First-principles data

Calculations on tetragonal SrMgIn3 [#119] with r2SCAN yield a formation energy of -0.4 eV atom⁻¹.

Calculations on hexagonal Sr2ZnSb2 [#187] with r2SCAN+rVV10 yield a V/N of 32 A^3/atom.

Calculations on tetragonal RbNa2BN2 [#139] with r2SCAN yield a magnetic moment per atom of 0.0 μB per atom.

Calculations on rhombohedral Ca2PdSiI [#160] (wavelength: 633, thickness: 10) with r2SCAN yield a minimum plasma frequency over polarization directions of 0.29 eV, an optical reflectance for 633 nm light of 34 %, a localized surface plasmon resonance quality factor −ε_1/ε_2 at 633 nm of 0.00, a color coordinate L* of 62, a color coordinate a* of 3 and a color coordinate b* of 6.

Calculations on K2Lu3O(PO4)3 [P63/m] with r2SCAN yield a static dielectric constant κ of 9.

With r2SCAN, we obtain for hexagonal ScOsP [#189] a V/N of 15 A^3/atom.

Experiment gives Mg4Rh7As6 (Im-3m) a volume of 15.43 Å³/atom (diffraction). Calculations on cubic Mg4Rh7As6 [#229] with PBEsol, at 300 K with vibrations yield an atomic volume at 300 K with phonon contributions (PBEsol) of 15.49 A^3/atom.

Calculations on monoclinic LiReO4 (lithium perrhenate) [#12] with r2SCAN (remark: without LO-TO splitting) yield an ω_max(Γ) of 1024 1/cm.

Calculations on tetragonal ZrCuGe [#129] with r2SCAN yield a calculated VBM–CBM gap of 0.0 eV.

With r2SCAN+rVV10, we obtain for tetragonal V3S [#121] a formation energy of -0.6 eV atom⁻¹.

Calculations on tetragonal Pr2MgGe2 [#127] with PBEsol, Reuss's bound at 300 K yield a Reuss-averaged bulk modulus at 300 K (PBEsol) of 67.2 GPa.

With HSE06, we obtain for trigonal BaMgBiH [#156] a calculated VBM–CBM gap of 2.0 eV.

With HSE06, we obtain for BaPtSe2 [P4/mbm] a calculated VBM–CBM gap of 1.6 eV.

Calculations on orthorhombic Fe3Pt2Al [#65] with r2SCAN+rVV10 yield a V/N of 13 A^3/atom.

In experiments on ZnSnSb2 (I-42d), the band gap is 0.4 eV (chalcopyrite, 298 K). With HSE06, we obtain for chalcopyrite zinc tin antimonide a calculated minimum direct band gap of 0.47 eV.

Calculations on cubic Li3MgPb4 [#229] with linear response in PBEsol yield a total EPC strength of 0.85.

Calculations on CaPdSi [Pnma] with PBE yield a magnetic moment per atom of 0.0 μB per atom.

Calculations on monoclinic Ca2LaNbN4 [#8] with r2SCAN yield a formation energy of -1.3 eV atom⁻¹.

Calculations on orthorhombic Cs2GeBr4 [#63] with r2SCAN+rVV10 yield a V/N of 38 A^3/atom.

Calculations on elpasolite CLLB [#225] with r2SCAN+rVV10 yield a highest zone-centre vibrational wavenumber excluding the longitudinal-optical (LO) shift of 227 1/cm, a frequency of the most intense Raman mode in the 120–400 cm⁻¹ range of 180 1/cm, a Raman scattering efficiency of the strongest peak in the 120–400 cm⁻¹ range of 75.8 10⁻⁹ per cm and steradian, a Raman efficiency summed over all non-longitudinal modes between 120 and 400 cm⁻¹ of 91.2 10⁻⁹ per cm and steradian and a fraction of the full spectrum's integrated Raman intensity due to the strongest line from 120 to 400 cm⁻¹ of 22 %.

Calculations on CsKHfCl6 [P21/m] with r2SCAN yield a mass density of 3.46 g cm⁻³, a decomposition energy ΔE_d (compound minus competing phases) of 7 meV per atom and a cohesion energy of 4.04 eV atom⁻¹.

Calculations on monoclinic Ge2As2Te [#9] with r2SCAN+rVV10 yield a mass density of 5.45 g cm⁻³ and a cohesion energy of 3.35 eV atom⁻¹.

With r2SCAN+rVV10, we obtain for tetragonal Bi5F [#119] a mass density of 10.04 g cm⁻³, a decomposition energy ΔE_d (compound minus competing phases) of 214 meV per atom, a cohesion energy of 2.65 eV atom⁻¹ and a D(E_F) of 0.40 per eV per atom.

Calculations on KCN4 [C2/m] with HSE06+D3 yield a calculated minimum direct band gap of 5.73 eV, a mass density of 2.17 g cm⁻³ and a decomposition energy ΔE_d (compound minus competing phases) of 126 meV per atom.